formula  space group  case  measured  method  remark  result
half-Heusler TiNiSn  F-43m  -  Poisson's ratio 0.271 (half-Heusler, polycrystal, hot-pressed), Debye temperature 417 K (calorimetric, low-temperature specific heat)  PBEsol  -  isotropic Poisson ratio (VRH) 0.273; aggregate compressional wave velocity VP 5.656 km s⁻¹; polycrystalline transverse sound velocity 3.160 km s⁻¹; θD from elastic constants 408.6 K
C4H12F4O2Se2Sn2  P-1, triclinic  uniaxial strain ∥ [100]: +2.4%, transverse dimensions constant  -  HSE06+D3  doubtful: the cell may not be fully relaxed  hole eff. mass (directional harmonic avg.) 2.380 m₀; strain energy per atom -0.118 meV atom⁻¹; applied uniaxial stress (σ > 0 for tension) 0.350 GPa
neon (Ne)  Fm-3m, cubic  -  Ne (Fm-3m): band gap 21.58 eV (at an unstated temperature, by optical transmission, on a film)  HSE03  -  calculated bandgap 14.38 eV
ZrPo  P63/mmc  +1% uniaxial strain along [1-100]  -  PBEsol  -  density of states N(E) averaged over approximately EF ± 0.2 eV 0.334 states/eV per atom; strain energy per atom 0.584 meV atom⁻¹; applied uniaxial stress (σ > 0 for tension) 0.844 GPa
Ni2In3  P-3m1, trigonal  uniaxially strained by -1.2% along [0001]  unstrained Ni2In3 (P-3m1): volume 17.65 Å³/atom (diffraction)  SG4  -  cell volume per atom 17.3 Å3/atom
Zr8SiC3  R-3m, rhombohedral  -  -  PBEsol  -  cell volume per atom 18.3 Å3/atom
Ta4CO2N  P4/mmm, tetragonal  -  -  M11-L  -  density of states N(E) averaged over approximately EF ± 0.4 eV 0.412 states/eV per atom
C17H15NS4  P1, triclinic  -  -  HSE06+D3(BJ)  -  conduction-band effective mass 2.92 m₀
Cs2MnF2Cl4  I4/mmm, tetragonal  -  -  GAM  doubtful: it includes the strain energy of another functional's geometry  heat of formation -1.80 eV per atom
AlB3N3As  P-6m2  -  -  r2SCAN+rVV10  -  589 nm reflectivity 24.65 %; real part of the complex refractive index at 589 nm 2.959; optical constant k at λ = 589 nm 0.181; real part of the complex refractive index at 193 nm 2.828; optical constant k at λ = 193 nm 1.028
GdMnRuGe2  I-4m2, tetragonal  -  -  PET-OMat-S (machine-learned potential)  -  heat of formation -0.56 eV per atom
Hf9Ni11  I4/m  at 4 GPa  -  r2SCAN  -  density of states N(E) averaged over approximately EF ± 0.4 eV 0.603 states/eV per atom
UNi2B2C  I4/mmm  +2.25% uniaxial strain along [110]  -  LDA  -  net spin moment 0.00 μB per atom
Pd6AgAl2  Fmmm  -  -  HSE12s  -  calculated bandgap 0.00 eV
Ta4IrCd3  Pmmm, orthorhombic  -  -  r2SCAN  -  density ρ 14.65 g/cm^3; average nearest-neighbor distance 2.851 Å; a-axis lattice constant 4.151 Å; b 4.256 Å; lattice parameter c 8.041 Å; mean Cd-site bond distance (CN = 12) 2.945 Å
tungsten dioxide (WO2)  R3m, rhombohedral  -  -  r2SCAN+D3(BJ)  -  single-crystal elastic constant C33 59.66 GPa; single-crystal elastic constant C44 14.29 GPa; isotropic Poisson ratio (VRH) 0.257